compound & symmetry & system & observed & theory & average volume per atom [Å^3/atom] \\
\hline
MgAl2O4 spinel & Fd-3m & -4.5% uniaxial strain along [111] & unstrained MgAl2O4 (Fd-3m): volume 9.87 Å³/atom (diffraction) & rigid-ion Morse (force field) & 9.2 \\
Ba$_2$GeSe$_4$ & Ama2, no. 40 & -0.8% biaxial strain in the (001) plane & unstrained Ba2GeSe4 (P21/m): volume 30.72 Å³/atom (diffraction) & PET-OMAD-S (machine-learned potential) & 31.1 \\
CaAg$_2$S$_2$ & P-3m1, no. 164 & - & - & DFT-r2SCAN & 20.7 \\
NiAs-type BaO & - & - & - & B3LYP & 21.3 \\
WPtAg & P4/nmm, no. 129 & +2.4% biaxial strain in the (001) plane & - & BLYP & 17.7 \\
TiSi4C5 & Imm2 & - & - & DFT-r2SCAN & 10.9 \\
HfGeO$_4$ & Cmmm, no. 65 & +3% biaxial strain in the (001) plane & unstrained HfGeO4 (I41/a): volume 10.34 Å³/atom (diffraction) & vdW-DF-cx & 11.5 \\
Mo2IrSi3 & P4/mmm & +1% biaxial strain in the (110) plane & - & DFT-PBEsol & 13.5 \\
InSnSb & P3m1, no. 156 & - & - & vdW-DF3-opt1 & 28.7 \\
HfSSe & P3m1 & at 2 GPa & - & vdW-DF2 & 24.7 \\
Zn3SnTe4 & I-42m & - & - & PET-OMat-S (machine-learned potential) & 33.4 \\
Pt3B2 & R-3c & - & - & vdW-DF-C09 & 12.2 \\
MgScNiCu & F-43m, no. 216 & - & - & DFT-PBEsol & 15.0 \\
NaAlO2 & P41212 & - & - & PET-MAD-S 1.6 (machine-learned potential) & 12.4 \\
W$_2$Se$_3$Te & Cm, no. 8 & - & - & r²SCAN+D3(BJ) & 21.9 \\
InPSSe3 & P1 & - & - & DFT-r2SCAN & 27.9 \\
Zr3TaC & Pm-3m & - & - & DFT-HSE06 & 18.7 \\
Ti3Nb3Pt2 & Pmm2 & - & - & SOGGA & 16.0 \\
Ca2Ag2SeTeF2 & P4mm & - & - & DFT-PBEsol & 18.9 \\
ScSeCl & F-43m & - & - & DFT-PBEsol & 21.9 \\
ScPdCoIn & F-43m, no. 216 & - & - & DFT-r2SCAN & 16.5 \\
Cr$_4$Ru & I4/m, no. 87 & +2% biaxial strain in the (001) plane & - & DFT-r2SCAN & 12.1 \\
YHBr$_2$ & P6$_3$/mmc, no. 194 & - & - & vdW-DF-C09 & 21.3 \\
VMnAl2 & F-43m & -1% uniaxial strain along [110] & - & DFT-r2SCAN & 12.6 \\